Computed values

Ag2CdGeSeTe3 (Cm) (+1% uniaxial strain along [100]) was studied in SG4 (remark: without LO-TO splitting), where its highest optical phonon frequency at Γ equals 238 cm-1. antiperovskite Gd₃AlC (-3.6% isotropic strain within the (001) plane) was studied in HSEsol (remark: without LO-TO splitting), where its highest optical phonon frequency at Γ equals 315 cm-1. Within PBEsol, Cd₅SSe₃Te (R3m, No. 160) (uniaxial strain ∥ [11-20]: -2.4%) (remark: without LO-TO splitting) is found to have a highest optical phonon frequency at Γ of 276 cm-1. Ba₂P (Fm-3m, No. 225) was studied in HSE06 (remark: without LO-TO splitting), where its highest optical phonon frequency at Γ equals 183 cm-1. Within PBEsol, NaSrP (R-3m, No. 166) (remark: without LO-TO splitting) is found to have a highest optical phonon frequency at Γ of 260 cm-1. CsK₃H₄ (I4/mmm, No. 139) (at 3 gigapascals) was studied in r2SCAN (remark: without LO-TO splitting), where its highest optical phonon frequency at Γ equals 853 cm-1. Within r2SCAN+rVV10, Ge₃S₅Te (P31m, No. 157) (remark: without LO-TO splitting) is found to have a highest optical phonon frequency at Γ of 371 cm-1. InGa₃PBi₃ (Pmm2, No. 25) was studied in PBEsol (remark: without LO-TO splitting), where its highest optical phonon frequency at Γ equals 275 cm-1. Within HISS+SOC, HfPd₂Sn (Fm-3m, No. 225) (lattice parameters set to LiPd₂Sn values) (remark: without LO-TO splitting) is found to have a highest optical phonon frequency at Γ of 194 cm-1. Within PBEsol, MnNb2O6 (C2/m) (remark: without LO-TO splitting) is found to have a highest optical phonon frequency at Γ of 808 cm-1. YPtP (P-6m2, No. 187) was studied in HSE06 (remark: without LO-TO splitting), where its highest optical phonon frequency at Γ equals 327 cm-1. SrCuSi (I4₁md, No. 109) was studied in HSE06 (remark: without LO-TO splitting), where its highest optical phonon frequency at Γ equals 262 cm-1. When H2 (P63/mmc) is measured, the highest zone-centre phonon is 4150 cm⁻¹ (coherent Raman spectroscopy of the Q1(0) vibron). H (I4/mmm) was studied in r2SCAN+D3(BJ) (remark: without LO-TO splitting), where its highest optical phonon frequency at Γ equals 4407 cm-1. Nb₂WCN₂ (Amm2, No. 38) was studied in r2SCAN (remark: without LO-TO splitting), where its highest optical phonon frequency at Γ equals 634 cm-1. Within r2SCAN, Cd₄S₃Se (P3m1, No. 156) (remark: without LO-TO splitting) is found to have a highest optical phonon frequency at Γ of 292 cm-1. Pd₅Ag₃ (Cmmm, No. 65) (uniaxial strain ∥ [010]: -0.8%) was studied in EAM (force field) (remark: without LO-TO splitting), where its highest optical phonon frequency at Γ equals 202 cm-1. Within PET-MAD-S 1.6 (machine-learned potential), InGaSn₂ (P4/mmm, No. 123) (remark: without LO-TO splitting) is found to have a highest optical phonon frequency at Γ of 127 cm-1. Within r2SCAN, InAlP₂ (Pmm2, No. 25) (remark: without LO-TO splitting) is found to have a highest optical phonon frequency at Γ of 451 cm-1. Within HSE06, Fe₃Ni (P6₃/mmc, No. 194) (remark: not the ground state; doubtful: the run may have ended in a false, metastable or unconverged electronic or spin state; without LO-TO splitting) is found to have a highest optical phonon frequency at Γ of 312 cm-1. Fe2Pt3Co (C2/m) was studied in r2SCAN (remark: without LO-TO splitting), where its highest optical phonon frequency at Γ equals 246 cm-1. Within PBEsol, Ba₂AgAuSb₂ (Pc, No. 7) (remark: without LO-TO splitting) is found to have a highest optical phonon frequency at Γ of 167 cm-1. SrCa₂SSe₂ (Immm, No. 71) was studied in r2SCAN (remark: without LO-TO splitting), where its highest optical phonon frequency at Γ equals 225 cm-1. WMoSi₂C₄ (P3m1, No. 156) (uniaxial strain ∥ [0001]: -1%) was studied in r2SCAN (remark: without LO-TO splitting), where its highest optical phonon frequency at Γ equals 835 cm-1. Within SOGGA11, HfTiNbAu (P4mm, No. 99) (remark: without LO-TO splitting) is found to have a highest optical phonon frequency at Γ of 226 cm-1.